{"formula": "Zn3Cd2S3Se2", "sg": "R3m, No. 160", "case": "-0.8% biaxial strain parallel to (0001)", "xc": "DFT (LDA)", "hole mass (harmonic mean over directions) [m_e]": 0.294, "energy relative to the unstrained cell [meV/atom]": 1.285, "mean in-plane stress, positive in tension [GPa]": -1.018}
{"formula": "hawleyite (cadmium monosulfide)", "xc": "PBE+D3(BJ)", "energy of formation [eV/atom]": -0.67, "experiment": "formation enthalpy -147.6 kJ/mol (powder, 298 K, oxide melt drop solution calorimetry)"}
{"formula": "CdZn3S3Se", "sg": "Pm", "case": "+0.5% biaxial strain in the (001) plane", "xc": "PBEsol+D3", "computed band gap [eV]": 1.49}
{"formula": "VTaO4", "sg": "I41md, No. 109", "xc": "DFT-PBE", "density of states within about 0.4 eV of the Fermi level [states/eV per atom]": 0.308, "spin polarisation near the Fermi level [%]": 98.44, "largest spin moment on one atom [μB]": 2.062}
{"formula": "VTaTi2O8", "sg": "Pmm2, No. 25", "case": "under +4.5% shear between [100] and [001]", "xc": "DFT-PBEsol", "net moment [μB/atom]": 0.13}
{"formula": "WCrB4", "sg": "P-6m2, No. 187", "xc": "SCAN", "density of states within about 0.4 eV of the Fermi level [states/eV per atom]": 0.329}
{"formula": "Sc3TiN4", "sg": "Pm-3m", "xc": "DFT (LDA)", "remark": "doubtful: it includes the strain energy of another functional's geometry", "energy of formation [eV/atom]": -2.36}
{"formula": "InAlY2N4", "sg": "R3m, No. 160", "xc": "MACE-MPA-0+D3(BJ) (machine-learned potential)", "remark": "without LO-TO splitting", "top optical phonon [cm-1]": 589}